r2SCAN run on Fe3Co3Pd2 (space group Fmmm) (remark: doubtful: it relaxed to a cell whose proportions differ from the given one's by over 8%) finished: magnetization M = 1.91 μB per atom
r2SCAN run on Li2MnCl4 (space group I-42m), spins up-up-down finished: magnetization M = 0.24 μB per atom
LDA run on MoCo2Pt (space group I4/mmm), at 5 GPa finished: magnetization M = 0.00 μB per atom
LDA+SOC run on L12-ordered CoPt3, under uniaxial strain of +0.5% in the [001] direction finished: magnetization M = 0.64 μB per atom [experimental value: unstrained Co0.25Pt0.75 (Pm-3m): saturation moment per atom 0.61 μB]